Simulation summary

Ti5ZnAl2 in C2/m, monoclinic, tin incorporated on the aluminum sublattice (SnAl), 1 in 8 / r2SCAN+rVV10+SOC / density of states within about 0.4 eV of the Fermi energy: 0.945 states/eV per atom
CuNi2GeO6 in R3, neutral Ni vacancy (site 1 of 2), 40-atom cell / PBEsol (remark: doubtful: the cells may be in different spin or electronic states, so their differences needn't come from the stated change) / spin polarization ratio near the Fermi energy: -26.72 % / M_tot per cell: 4.627 Bohr magnetons
VIrCoAl in F-43m, cubic / LDA (remark: doubtful: it includes the strain energy of another functional's geometry) / formation energy from the elements: -0.54 eV per atom
Ir4Cu3O12 in Im-3, cubic, manganese incorporated on the iridium sublattice (MnIr), 1 in 8 / r²SCAN (remark: doubtful) / M_tot per cell: 8.266 Bohr magnetons
scheelite zirconium orthogermanate, tin incorporated on the germanium sublattice (SnGe), 1 in 4 / LDA (remark: doubtful: it includes the strain energy of another functional's geometry) / substitution energy: 0.43 eV
In2Ga2N3As in R3m, rhombohedral, lead incorporated on the indium sublattice (PbIn) (4-fold site), 1 in 8 / PET-OMat-S (machine-learned potential) / substitution energy: 1.85 eV
RbSbF3Br in P-1, triclinic, germanium incorporated on the antimony sublattice (GeSb), 1 in 6 / PBEsol (remark: doubtful: the result may have an error that comes from the set-up or the analysis) / highest spin moment of any atom: 0.171 Bohr magnetons
W3MoSSe7 in Pm, monoclinic, neutral tungsten-on-selenium antisite defect (WSe) (site 4 of 7), 24-atom cell / r²SCAN / M_tot per cell: 2 Bohr magnetons / highest spin moment of any atom: 1.206 Bohr magnetons
PdCuZnAl, (110)-oriented film, about 11 Å thick, with Ga for the outermost Al / HSE06 (remark: doubtful) / density of states within about 0.2 eV of the Fermi energy: 0.254 states/eV per atom
YScIrZn in F-43m, cubic, (1 1 0) surface plane, 9.5 Å film / vdW-DF3-opt1 / WF: 3.53 eV
In4Sn in C2/m, monoclinic, aluminum incorporated on the tin sublattice (AlSn), 1 in 6 / PBEsol / substitution energy: 0.22 eV
Ga3Al4As6Sb in Imm2, neutral Al interstitial, 28-atom cell / HSE06 / calculated largest Eg near the Fermi energy: 0.350 eV / calculated electronic gap between occupied and empty levels: 0.000 eV
CsCNSe in Pnma, orthorhombic, (1 0 0) surface plane, 8.1 Å film / HSE06 / IP: 5.93 eV
barite-type TlO4Cl, (0 0 1) surface plane, 11.2 Å film / HISS / calculated minimum direct band gap: 6.998 eV
ScTi2PtN in I4/mcm, (100) surface, 8.5 Å film / optB88-vdW (remark: doubtful: it includes the strain energy of another functional's geometry) / specific surface energy: 2.18 J/m²
PrCo2Si2 in I4/mmm, tetragonal, neutral cobalt vacancy (VCo), 25-atom cell / PBEsol / density of states within about 0.4 eV of the Fermi energy: 1.779 states/eV per atom / spin polarization ratio near the Fermi energy: 58.05 % / M_tot per cell: 8.744 Bohr magnetons / highest spin moment of any atom: 1.865 Bohr magnetons
Sn2OFBr in C2/m, monoclinic / HSE06 / calculated largest Eg near the Fermi energy: 2.448 eV / calculated electronic gap between occupied and empty levels: 2.448 eV
Nb2Pd in Fmmm, Mo substituting for Nb, 1 in 18 / r2SCAN+SOC (remark: doubtful: it includes the strain energy of another functional's geometry) / substitution energy: 0.18 eV
Sc4P3N in Pm-3m, cubic / HSE06 (remark: doubtful: it includes the strain energy of another functional's geometry) / excess enthalpy over a mechanical mixture of Fm-3m ScN and Fm-3m ScP: 292.1 meV per atom
Zr8Au in I4/mmm, tetragonal, (1 0 0) surface plane, 9.6 Å film / LDA / WF: 2.93 eV
Sr2MgRhO6 in I4/m, tetragonal, (1 0 0) surface plane, 5.5 Å film / PBEsol (remark: not the ground state) / WF: 5.43 eV
U2SbAsSe2 in P21/m, monoclinic, (0 1 0) surface plane, 6.0 Å film / PBEsol / WF: 3.84 eV
SiS2 in P21/c, Mo substituting for Si, 1 in 12 / LDA / M_tot per cell: 0.000 Bohr magnetons / highest spin moment of any atom: 0.000 Bohr magnetons
MnO2 in Pnnm / HSE06 / density of states within about 0.4 eV of the Fermi energy: 0.000 states/eV per atom / highest spin moment of any atom: 2.649 Bohr magnetons [experiment: MnO2 (P42/mnm): ordered moment 2.34 μB (for Mn)]